r²SCAN with independent particles and G0W0's gap predicts that 3C-SiC (space group F-43m) (on the r2SCAN structure) has an electronic permittivity of 5.96. As measured, it has an electronic permittivity of 6.52 (3C, index squared extrapolated to zero photon energy, refractive index extrapolation).

r²SCANh predicts that MgNb2O6 (space group Pbcn) has an electronic permittivity of 4.35.

PBEsol gives NdScO3 (space group Pnma) an electronic permittivity of 4.96.

HSEsol gives rock-salt CsF an electronic permittivity of 2.28. Measurements on CsF (Fm-3m) find an electronic permittivity of 2.16 (293 K).

BLYP predicts that MgGa2S4 (space group C2/c) has an electronic permittivity of 5.55.

r²SCAN+rVV10 with independent particles and r²SCAN+rVV10's gap predicts that BiSbTeSe2 (space group R3m) (r2SCAN+rVV10 optimized structure) has an electronic permittivity of 23.6. Measurements on BiSbTeSe2 (alloy, R-3m) find an electronic permittivity of 35 (in the basal plane, infrared reflectance and interference fringes).

revPBE gives hübnerite (MnWO4) an electronic permittivity of 6.69. As measured, MnWO4 (P2/c) has an electronic permittivity of 5.48 (monoclinic wolframite-type, single crystal, along b, 10 K, polarized infrared reflectivity).

revPBE gives dolomite CaMg(CO3)2 (space group R-3) an electronic permittivity of 2.70.

r2SCAN predicts that chalcopyrite ZnGeP2 (space group I-42d) (r2SCAN+rVV10 optimized structure) has an electronic permittivity of 10.5. Measurements on it find an electronic permittivity of 10.07 (chalcopyrite).

BLYP predicts that LiGaO2 (space group Pna21) has an electronic permittivity of 3.28. Experiment gives LiGaO2 (Pna21) an electronic permittivity of 2.93 (along b, by spectroscopic ellipsometry).

r2SCAN gives SrGa2S4 (space group Fddd) an electronic permittivity of 4.83.

RPBE predicts that BaSm2ZnO5 (space group Pnma) has an electronic permittivity of 4.60.